First-principles data

With r2SCAN meta-GGA, we obtain for WZ GaAs (+1.5% [0001] uniaxial strain, lateral dimensions fixed) (remark: without LO-TO splitting) a highest Γ-point phonon frequency of 268 cm^-1. As measured, GaAs (P63mc) has a highest zone-centre phonon of 267 cm⁻¹ (nanostructure, Raman scattering at room temperature).